Task: estimate the DFT-r2SCAN result for AlB5N6 (space group P31m).
Answer: calculated min. direct gap 5.741 eV

Task: estimate the WC result for Pt₂Si (diplatinum silicide) (space group P6₃/mmc).
Answer: density of states within about 0.2 eV of the Fermi energy 0.408 states/eV per atom

Task: estimate the GW (G0W0 from PBE) result for tetragonal lead titanium oxide (space group P4mm).
Answer: calculated min. direct gap 4.590 eV

Q: What does DFT-PBE give for VWN₂ (space group Imm2) (-3% [100] uniaxial strain)?
A: The V/N is 9 A^3/atom.

Q: What does B3LYP give for Ti₂Pt₂GeSi (space group P4̄m2)?
A: The calculated band gap Eg is 2.1 eV.

Q: What does LAK give for IrCu (space group R3̄m)?
A: The V/N is 14 A^3/atom.

Q: What does DFT-r2SCAN give for YCrF₇ (space group P2₁)?
A: The total magnetic moment per atom is 0.2 μ_B/atom.

Q: What does PBE+D3 give for HgCdSeTe (space group Pmm2) (keeping the HgZnSeTe lattice)?
A: The lowest zone-centre optic mode frequency (negative when imaginary) is -28.09 cm-1.

Q: What does DFT-PBE give for La3RuAl2O9 (space group P4/mmm)?
A: The density of states within about 0.4 eV of the Fermi energy is 0.186 states/eV per atom.

Q: What does DFT (LDA) give for Ba₂SrHf₃O₉ (space group P4/mmm)?
A: The V/N is 14 A^3/atom.

Q: What does rigid-ion Morse (force field) give for BaSrTiZrO₆ (space group F4̄3m) (-2.4% biaxial strain parallel to (001), zero out-of-plane strain)?
A: The strain energy per atom is 21.01 meV atom⁻¹ and the mean in-plane stress σ∥ (positive = tensile) is -11.21 GPa.

Q: What does DFT-PBEsol give for NaNCO (space group R3m) (remark: without LO-TO splitting)?
A: The highest Γ-point phonon frequency is 2268 cm-1.

Task: estimate the DFT-PBEsol result for HfSnSi₂O₈ (space group I4̄m2) ((110) in-plane biaxial strain of -1%).
Answer: strain energy per atom 2.168 meV atom⁻¹ and mean in-plane stress σ∥ (positive = tensile) -3.264 GPa

Q: What does DFT-PBEsol give for ilmenite-type silver bismuthate?
A: The V/N is 14 A^3/atom.
Experimentally, AgBiO3 (R-3) has a volume of 14.81 Å³/atom (diffraction).

Task: estimate the DFT-PBEsol result for CdTi4P4S (space group I4/mmm).
Answer: lowest zone-centre optic mode frequency (negative when imaginary) -73.18 cm-1

Task: estimate the HSE06@PBE result for Zn2SSe (space group P3m1) (-3.6% biaxial strain in the (0001) plane).
Answer: calculated band gap Eg 2.3 eV

Q: What does DFT-PBEsol give for YScTa₂O₈ (space group P2) (+1.5% [100] uniaxial strain)?
A: The directional harmonic mean hole mass ⟨1/mh*⟩⁻¹ is 1.918 m_0.

Task: estimate the DFT-PBEsol result for TaVSe5 (space group I4mm) (at 4 GPa).
Answer: lattice parameter a 6.591 angstrom, c 10.54 angstrom, mass per unit volume 4.548 g/cm³, ⟨dNN⟩ 2.276 angstrom, shortest bond length from Ta to its first coordination sphere 2.304 angstrom and longest Ta bond length in the first coordination shell 2.416 angstrom

Task: estimate the DFT-PBEsol result for fluorite-type PtGa₂.
Answer: density of states within about 0.2 eV of the Fermi energy 0.378 states/eV per atom, average Fermi velocity 10.62 10⁵ m/s, Hill-averaged shear modulus GH 22.80 GPa, E_VRH 64.62 GPa, C11 150.9 GPa and C12 119.3 GPa

Q: What does DFT-PBEsol give for ZrMoCN (space group P3m1) (-1.5% [0001] uniaxial strain)?
A: The V/N is 11 A^3/atom.

Q: What does GW (G0W0 from PBEsol) give for Ga₃AlN₄ (space group P4̄3m)?
A: The calculated min. direct gap is 3.678 eV.
Experiment gives Ga3AlN4 (alloy, P63mc) a band gap of 3.95 eV (film, 106 nm, 300 K, spectroscopic ellipsometry).

Task: estimate the r2SCAN+rVV10 result for Sc₂GaAlO₆ (space group Cm) (keeping the In₂GaAlO₆ lattice).
Answer: calculated band gap Eg 3.7 eV

Q: What does SevenNet-l3i5 (machine-learned potential) give for AgPd₂Sn (space group R3m)?
A: The C11 is 173.8 GPa, the C12 is 128.2 GPa, the C13 is 93.31 GPa, the C33 is 136.4 GPa and the C44 is 8.86 GPa.

Q: What does DFT-PBE give for IrAg (space group P6̄m2) (keeping the CoAg lattice)?
A: The ⟨dNN⟩ is 2.709 angstrom and the mean distance between the iridium site and the 12 closest atoms is 2.745 angstrom.

Q: What does HSE06@PBE give for CaSnHf₂O₆ (space group Amm2)?
A: The calculated band gap Eg is 4.0 eV.

Q: What does DFT-PBE give for Hf₃ZrO₈ (space group Amm2) (+1% [001] uniaxial strain)?
A: The calculated band gap Eg is 4.4 eV.

Task: estimate the PBE+D3(BJ) result for NbPtS₂Se₂ (space group P2/m).
Answer: total DOS at the Fermi energy 0.727 states/eV per atom

Q: What does CHGNet 0.3.0 (machine-learned potential) give for Sr3AsBi (space group Pm-3m)?
A: The bulk modulus is 27 GPa.

Task: estimate the DFT-PBEsol result for InGaN2 (space group P-4m2).
Answer: V/N 13 A^3/atom

Q: What does PBE+U give for Eu₄Rh₇Pb₆ (space group Im3̄m)?
A: The maximum site-projected spin moment is 6.720 μ_B.

Q: What does GFN1-xTB (tight binding) give for SnSi4Ge5 (space group Cm) (+1.5% uniaxial strain along [010], other dimensions held)?
A: The strain energy per atom is 2.041 meV atom⁻¹ and the σ_uniaxial (tensile > 0) is 1.801 GPa.

Q: What does optB86b-vdW give for antiperovskite Ca₃SnO ((001) in-plane biaxial strain of +0.75%)?
A: The calculated band gap Eg is 0.0 eV.